DFT results

PdAgCuSb (space group P3m1) by DFT-LDA (remark: doubtful) => Fermi velocity averaged over the Fermi surface 7.221 10⁵ m/s
BN (space group P-6m2), -1.5% biaxial strain in the (0001) plane by HSE06@PBE => calculated band gap 5.71 eV; vs experiment: unstrained BN (P-6m2): optical gap 6.04 eV (deep-UV cryogenic micro-photoluminescence of the exciton)
MoSSe (space group P-3m1), -3% biaxial strain in the (0001) plane by PBE+D3(BJ) (remark: without LO-TO splitting) => maximum zone-center phonon frequency (no LO-TO splitting) 452 1/cm; vs experiment: MoSSe (Janus 2H-type monolayer, P3m1): highest zone-centre phonon 441 cm⁻¹ (monolayer, 298 K, Raman)
BiRuO3 (space group R3c), -3.6% biaxial strain in the (0001) plane by DFT (PBE) => calculated band gap 0.00 eV
CuMn7C2 (space group P4/mmm) by DFT-LDA (remark: doubtful) => D(E_F) 0.807 states/eV per atom, spin polarisation near the Fermi level 46.59 %, maximum spin magnetic moment on a single atom 3.012 μB
A-site-ordered spinel CuGaCr4S8, -2% uniaxial strain along [111] by MACE-MPA-0 (machine-learned potential) => E_strain 2.463 meV/atom, uniaxial normal stress (compression negative) -2.180 GPa
cobalt(II) carbonate (space group R-3c), +3% uniaxial strain along [0001] by DFT (PBEsol) => net magnetization 0.00 Bohr magnetons per atom
NaCdP (space group P63mc) by PET-MAD-S 1.6 (machine-learned potential) => incompressibility 32 GPa
Li2Cu2TiS4 (space group I-42m) by PET-OMat-S (machine-learned potential) => volume per atom 18.2 A^3/atom
lautite (CuAsS) (space group Pnma) by MACE-MPA-0 (machine-learned potential) => volume per atom 20.1 A^3/atom; vs experiment: volume 19.37 Å³/atom (diffraction)
ordered Zr0.75Ti0.25O2 (space group Amm2), at 12 GPa by mBJ (remark: doubtful) => hole effective mass (harmonic mean over directions) 2.056 mₑ
WSSe (space group R3m) by rev-vdW-DF2 => calculated minimum direct band gap 1.814 eV; vs experiment: WSSe (alloy, P63/mmc): optical gap 1.77 eV (1 layer, micro-photoluminescence peak)
AuInSn2 (space group P-3m1) by PET-OMAD-S (machine-learned potential) => polycrystalline shear modulus in the Voigt-Reuss-Hill approximation 11.21 GPa, VRH Young's modulus 31.16 GPa, c11 68.02 GPa, c12 44.69 GPa, c13 38.11 GPa, c33 54.36 GPa
Pt3Ni3Sn2 (space group P-4m2) by PET-OMat-S (machine-learned potential) (remark: without LO-TO splitting) => maximum zone-center phonon frequency (no LO-TO splitting) 205 1/cm
ordered Sc0.5In0.5N (space group P4/mmm), -3% uniaxial strain along [110] by SevenNet-l3i5+D3(BJ) (machine-learned potential) => E_strain 10.96 meV/atom, uniaxial normal stress (compression negative) -10.12 GPa
LaSb5O12 (space group R-3m) by PET-OMat-S (machine-learned potential) => volume per atom 14.6 A^3/atom; vs experiment: volume 13.96 Å³/atom (293 K, diffraction)
Cd5ZnSSe5 (space group Cm), +1.2% uniaxial strain along [010] by DFT (PBE) => volume per atom 28.2 A^3/atom
BaCaTi2O6 (space group Pm), at 8 GPa by DFT (PBEsol) => hole effective mass (harmonic mean over directions) 1.136 mₑ
Al3V3N8 (space group P-6) by DFT (r2SCAN) => formation energy from the elements -1.06 eV/atom
ordered Ta0.5Nb0.5N (space group P321), -0.75% uniaxial strain along [1-100] by DFT (PBEsol) => volume per atom 11.2 A^3/atom
Ba2FeMoSe6 (space group I4/m) by r2SCAN+rVV10 (remark: doubtful: the average over energy may be far from the value at the Fermi level itself, and can even change the other way) => DOS within ~0.2 eV of E_F 0.787 states/eV per atom
GaScAl2O6 (space group R3) by DFT (PBE) => CBM effective mass 0.43 mₑ
PtPdNi2Si4 (space group Pm), -2% biaxial strain in the (010) plane by PW91 => volume per atom 13.7 A^3/atom
wurtzite gallium antimonide by DFT (r2SCAN) => volume per atom 28.8 A^3/atom
CoCuAl2 (space group P4/mmm), at 10 GPa by DFT (PBEsol) => relative change in volume ΔV/V_0 -5.467 %
In2GaAlO6 (space group P-6m2), -1% biaxial strain in the (0001) plane by MACE-MPA-0 (machine-learned potential) (remark: without LO-TO splitting) => maximum zone-center phonon frequency (no LO-TO splitting) 680 1/cm
V2MoReS8, sheet, +1.5% uniaxial strain in its plane, at right angles to a shortest lattice vector by DFT (PBE) => a 6.303 angstrom, cell length b 11.16 angstrom, ⟨d_NN⟩ 2.369 angstrom, vertical distance between the top and bottom atoms 3.037 angstrom, shortest center-to-vertex distance in the S coordination polyhedron 2.347 angstrom, first-shell S bond distance (max.) 2.407 angstrom
InGa3Se2S2 (space group P3m1), at 1 GPa by PBE+D3(BJ) => CBM effective mass 0.14 mₑ
TaWCo6 (space group P4/mmm), -1.2% uniaxial strain along [110] by PET-OMat-S (machine-learned potential) => volume per atom 11.7 A^3/atom
Hf3ZrO8 (space group Amm2), +0.75% biaxial strain in the (001) plane by DFT (PBE) => CBM effective mass 0.90 mₑ
sudovikovite (platinum diselenide) by MS2 (remark: doubtful) => DOS within ~0.2 eV of E_F 0.179 states/eV per atom, Fermi velocity averaged over the Fermi surface 3.758 10⁵ m/s
Sc2CuS3Se (space group P-6m2) by PBE+D3(BJ) => a 3.747 angstrom, unit cell dimension c 12.03 angstrom, density 3.731 g/cc, ⟨d_NN⟩ 2.432 angstrom, shortest center-to-vertex distance in the S coordination polyhedron 2.164 angstrom, first-shell S bond distance (max.) 2.469 angstrom